Simulation summary

Cs4ZnCdSb2H2 [Pm] by r²SCAN -> volume 37.7 Å³/atom
ZnAg<sub>2</sub>Sc [Cmcm, No. 63] by PBEsol -> volume 17.2 Å³/atom
CrB-type manganese monoboride by PET-OMat-S (machine-learned potential) -> volume 8.3 Å³/atom; vs experiment: MnB (Pnma): volume = 8.58 Å³/atom (diffraction)
PbMn<sub>4</sub>Sc<sub>4</sub>Si<sub>3</sub> [I4mm, No. 107] by r2SCAN+rVV10 -> volume 18.2 Å³/atom
Au<sub>4</sub>Co<sub>16</sub>Ti<sub>3</sub>Sc [P-43m, No. 215] by SevenNet-0 (machine-learned potential) -> volume 13.1 Å³/atom
U<sub>4</sub>SbPN<sub>4</sub> [Cmmm, No. 65] by SOGGA -> volume 16.4 Å³/atom
InPdTiZr [P4mm, No. 99] by r²SCAN -> volume 18.6 Å³/atom
AlNiCu<sub>2</sub>Te<sub>4</sub> [I-42m, No. 121] by r²SCAN -> volume 25.6 Å³/atom
AlIn2GaPAs3 [Cm] by PET-MAD-S 1.6+D3(BJ) (machine-learned potential) -> volume 24.5 Å³/atom
CdTl<sub>2</sub>GeS<sub>4</sub> [I-42m, No. 121] by r²SCAN -> volume 25.2 Å³/atom
Zn<sub>2</sub>CuY<sub>3</sub> [P4/mmm, No. 123] by PBEsol -> volume 21.2 Å³/atom
MgRuO3 [P6322] by HSEsol -> volume 10.6 Å³/atom
C11b molybdenum digermanide by r2SCAN+SOC -> volume 15.0 Å³/atom; vs experiment: MoGe2 (Pnma): volume = 15.65 Å³/atom (diffraction)
Ba<sub>2</sub>OHI [C2/m, No. 12] by r²SCAN -> volume 28.8 Å³/atom
Au2Ag8In [C2/m] by r²SCAN -> volume 17.7 Å³/atom
GaY<sub>3</sub> [Cmmm, No. 65] by PET-MAD-S 1.6 (machine-learned potential) -> volume 28.3 Å³/atom
Os<sub>6</sub>TiTa<sub>2</sub>Mg<sub>3</sub> [Cmmm, No. 65] by r2SCAN+SOC -> volume 15.3 Å³/atom
Sc<sub>4</sub>SbBi<sub>3</sub> [P2/c, No. 13] by PET-MAD-S 1.6 (machine-learned potential) -> volume 26.8 Å³/atom
Ni<sub>8</sub>Rh<sub>4</sub>W<sub>3</sub>Nb [I4/mmm, No. 139] by MACE-MPA-0 (machine-learned potential) -> volume 13.0 Å³/atom
Ti<sub>2</sub>Te<sub>3</sub> [C2/m, No. 12] by PET-OMAD-S (machine-learned potential) -> volume 23.4 Å³/atom
ordered ZrTe<sub>0.25</sub>S<sub>0.25</sub>Se<sub>1.5</sub> [Pm, No. 6] by PET-OMAD-S+D3(BJ) (machine-learned potential) -> volume 23.2 Å³/atom
ZnPd<sub>6</sub>La<sub>2</sub> [P-3m1, No. 164] by r2SCAN+SOC -> volume 18.9 Å³/atom
Al<sub>3</sub>Co<sub>2</sub> [I4/mmm, No. 139] by PBEsol -> volume 12.1 Å³/atom
ordered In<sub>0.4</sub>Al<sub>0.6</sub>As [Cm, No. 8] by PBEsol -> volume 24.8 Å³/atom